{"compound": "RbCaSbBr6", "space_group": "P312", "method": "evGW0@r2SCAN", "calculated bandgap energy [eV]": 5.20}
{"compound": "Ru4RhNi", "space_group": "P3m1, #156", "system": "at 7.5 GPa", "method": "GGA-PBEsol", "calculated bandgap energy [eV]": 0.00}
{"compound": "RbHgTlCl6", "space_group": "P312, #149", "method": "GGA-PBEsol", "calculated bandgap energy [eV]": 2.06}
{"compound": "MgCdZn4Se6", "space_group": "P3m1", "system": "-2.25% uniaxial strain along [1-100]", "method": "MS-PBEl", "calculated bandgap energy [eV]": 1.24}
{"compound": "Ti4C3O", "space_group": "Cmmm, #65", "method": "HSE", "calculated bandgap energy [eV]": 0.00}
{"compound": "C7H4I2O", "space_group": "P21, #4", "method": "vdW-DF3-opt1", "calculated bandgap energy [eV]": 1.61}
{"compound": "Sb2S2Se", "space_group": "R-3m, #166", "method": "HSE03", "calculated bandgap energy [eV]": 0.87, "observed": "Sb2S2Se (alloy, Pnma): band gap 1.42 eV (film, optical transmission)"}
{"compound": "GaAl4BAs6", "space_group": "P3m1, #156", "method": "HSE", "calculated bandgap energy [eV]": 0.90}
{"compound": "BaSrPb2Se4", "space_group": "P2/m, #10", "method": "r²SCAN", "calculated bandgap energy [eV]": 1.86}
{"compound": "MnFeCo2Ni4", "space_group": "Pmm2, #25", "system": "on the lattice of MnFePd2Ni4", "method": "r²SCAN", "calculated bandgap energy [eV]": 0.00}
{"compound": "AgF2", "space_group": "Immm", "system": "+4.5% biaxial strain in the (010) plane", "method": "GGA-PBEsol", "calculated bandgap energy [eV]": 0.00, "observed": "unstrained AgF2 (alpha-AgF2, Pbca): band gap 2.2 eV (ceramic, spectroscopic ellipsometry)"}
{"compound": "alpha-arsenic", "system": "-1.2% biaxial strain in the (0001) plane", "method": "r2SCAN+rVV10", "calculated bandgap energy [eV]": 0.00, "observed": "unstrained As (amorphous): band gap 1.18 eV (300 K)"}
{"compound": "Ga6AlAs6Sb", "space_group": "R3m, #160", "system": "+3% biaxial strain in the (11-20) plane", "method": "HSE", "calculated bandgap energy [eV]": 0.00}
{"compound": "Na2TlPSe4", "space_group": "I-42m", "method": "HSE", "calculated bandgap energy [eV]": 2.83}
{"compound": "Lu3CuGeS7", "space_group": "P63, #173", "system": "at 2.5 GPa", "method": "HSE", "calculated bandgap energy [eV]": 2.81}
{"compound": "SnSi7", "space_group": "I-42m, #121", "method": "r²SCAN", "calculated bandgap energy [eV]": 0.65}
{"compound": "Cu3BiSe4", "space_group": "I-42m, #121", "method": "r2SCAN+D3(BJ)", "calculated bandgap energy [eV]": 0.00}
{"compound": "2H-ScCuO2", "space_group": "P63/mmc", "system": "+1.5% shear strain between [11-20] and [1-100]", "method": "CAM-B3LYP", "calculated bandgap energy [eV]": 6.88, "observed": "unstrained ScCuO2 (phase not stated): optical gap 3.3 eV"}
{"compound": "NaBaVF6", "space_group": "P312, #149", "method": "sX-LDA", "calculated bandgap energy [eV]": 5.18}
{"compound": "alpha-TeO2", "space_group": "P41212", "system": "+1% uniaxial strain along [001]", "method": "DD-r2SCANH", "calculated bandgap energy [eV]": 4.73, "observed": "unstrained TeO2 (α, P41212): optical gap 3.75 eV"}
{"compound": "C14 TiCr2", "system": "-0.75% biaxial strain in the (10-10) plane", "method": "r2SCAN-L", "calculated bandgap energy [eV]": 0.00}
{"compound": "Zr4PSe5", "space_group": "C2/m, #12", "system": "+1.6% biaxial strain in the (001) plane", "method": "HSE", "calculated bandgap energy [eV]": 0.00}
{"compound": "C4H10N2O4", "space_group": "P212121, #19", "system": "at 2 GPa", "method": "DD-r2SCANH", "calculated bandgap energy [eV]": 8.96, "observed": "C4H10N2O4 (P212121) at ambient pressure: optical gap 5.1 eV (single crystal, UV-vis absorbance and diffuse reflectance edge)"}
{"compound": "orthorhombic-I zirconium oxide", "space_group": "Pbca, #61", "method": "r²SCAN", "calculated bandgap energy [eV]": 4.26, "observed": "ZrO2 (phase not stated): band gap 5.6 eV"}
{"compound": "L12 AuCu3", "system": "+3.6% shear strain between [001] and [110]", "method": "HSE", "calculated bandgap energy [eV]": 0.00, "observed": "unstrained AuCu3 (Pm-3m): band gap 0 eV (a metal, no gap)"}
{"compound": "Bi2RuScO6", "space_group": "P4/mmm, #123", "method": "mTASK", "calculated bandgap energy [eV]": 0.00}
{"compound": "MnCu14Ge", "space_group": "P4/mmm, #123", "method": "HSE", "calculated bandgap energy [eV]": 0.00}
{"compound": "C8H14O4", "space_group": "P1, #1", "system": "at 1 GPa", "method": "HSE06+D3(BJ)", "calculated bandgap energy [eV]": 6.77}
{"compound": "WCo4NiSi9", "space_group": "R3m", "system": "-3.6% uniaxial strain along [1-100]", "method": "HISS", "calculated bandgap energy [eV]": 0.00}
{"compound": "TlGaF6", "space_group": "R-3", "system": "-1.5% biaxial strain in the (0001) plane", "method": "QSGW", "calculated bandgap energy [eV]": 8.27}
{"compound": "TiVMn4", "space_group": "P-3m1, #164", "system": "on the lattice of TiNbMn4", "method": "r²SCAN", "calculated bandgap energy [eV]": 0.00}
{"compound": "Pt2BiSbAs2", "space_group": "P21", "method": "HSE", "calculated bandgap energy [eV]": 0.00}